First-principles data

Y<sub>4</sub>Cd<sub>2</sub>MgZnAs<sub>4</sub>O<sub>4</sub> in I-42m
functional: r2SCAN+D3(BJ)-ATM
volume: 18 Å3/atom

BaPb<sub>3</sub>Se<sub>4</sub> in P4/mmm
functional: HSE06 hybrid DFT
volume: 31 Å3/atom

NbNi<sub>2</sub>Al in P6<sub>3</sub>/mmc
functional: PET-OMat-S (machine-learned potential)
volume: 14 Å3/atom

Zr<sub>2</sub>GaB in R-3m
functional: PET-OMAD-S (machine-learned potential)
volume: 17 Å3/atom

rock-salt SrPo
functional: HSE06 hybrid DFT
volume: 40 Å3/atom
measured: volume = 39.23 Å³/atom (diffraction)

K<sub>2</sub>NaYCl<sub>6</sub> in R-3
functional: HSE06 hybrid DFT
volume: 30 Å3/atom

Ti<sub>3</sub>W<sub>4</sub> in Fmm2
functional: GGA-PBEsol
volume: 16 Å3/atom

Mn<sub>6</sub>Rh<sub>5</sub>Pd in Cmmm
functional: GGA-PBEsol
volume: 14 Å3/atom

La4P4SeS3 in Pmn21
functional: HSE06 hybrid DFT
volume: 23 Å3/atom

Ag<sub>3</sub>PSe<sub>4</sub> in P-43m
functional: N12
volume: 25 Å3/atom

La<sub>12</sub>Ag<sub>2</sub>AuZn<sub>6</sub>Al<sub>3</sub> in C2/m
functional: r2SCAN meta-GGA
volume: 27 Å3/atom

Pb<sub>4</sub>SnS<sub>5</sub> in I4/m
functional: HSE06 hybrid DFT
volume: 26 Å3/atom

PtPdSe<sub>4</sub> in C2/m
functional: r2SCAN+D3(BJ)
volume: 22 Å3/atom

Ba<sub>8</sub>Mg in I4/mmm
functional: GGA-PBEsol
volume: 53 Å3/atom

HfZrNb<sub>3</sub>MoN<sub>6</sub> in Amm2
functional: GGA-PBEsol
volume: 11 Å3/atom

HfP2O6ClF in P3m1
functional: r2SCAN+D3(BJ)
volume: 15 Å3/atom

NaYTl<sub>2</sub>Cl<sub>6</sub> in R-3
functional: GGA-PBEsol
volume: 29 Å3/atom

Ca2Mg2SiGe in Imma
functional: r2SCAN meta-GGA
volume: 23 Å3/atom

Ba<sub>3</sub>TaTi<sub>2</sub>O<sub>9</sub> in P-3m1
functional: HSE06 hybrid DFT
volume: 13 Å3/atom

Na<sub>4</sub>Ag<sub>2</sub>SbBi in Amm2
functional: r2SCAN meta-GGA
volume: 27 Å3/atom

Ti<sub>6</sub>VMoC<sub>6</sub>N<sub>2</sub> in Pm
functional: PET-OMAD-S (machine-learned potential)
volume: 10 Å3/atom

Mg<sub>2</sub>Zn<sub>2</sub>Se<sub>3</sub>Te in Cm
functional: GGA-PBEsol
volume: 26 Å3/atom

Ti<sub>6</sub>CO<sub>2</sub> in Pnnm
functional: r2SCAN meta-GGA
volume: 12 Å3/atom

Ta<sub>3</sub>Ni in Pm-3n
functional: PET-OMat-S (machine-learned potential)
volume: 16 Å3/atom

La<sub>2</sub>Y<sub>3</sub>SbO<sub>8</sub>I<sub>2</sub> in I4mm
functional: SevenNet-l3i5 (machine-learned potential)
volume: 19 Å3/atom

LiCr<sub>2</sub>IO<sub>6</sub> in R3
functional: GGA-PBEsol
volume: 11 Å3/atom

TiSnGe2O8 in Immm
functional: SevenNet-0+D3(BJ) (machine-learned potential)
volume: 10 Å3/atom

LaN<sub>2</sub> in Fm-3m
functional: r2SCAN meta-GGA
volume: 17 Å3/atom

Cr8Ru in I4/mmm
functional: GGA-PBEsol
volume: 11 Å3/atom

Mg<sub>2</sub>AgF<sub>5</sub> in Cmcm
functional: GGA-PBEsol
volume: 12 Å3/atom

Ru<sub>3</sub>NiAl<sub>6</sub> in Amm2
functional: MACE-MPA-0 (machine-learned potential)
volume: 14 Å3/atom

Pb<sub>2</sub>SeO<sub>4</sub>F<sub>2</sub> in C2/c
functional: SevenNet-0 (machine-learned potential)
volume: 16 Å3/atom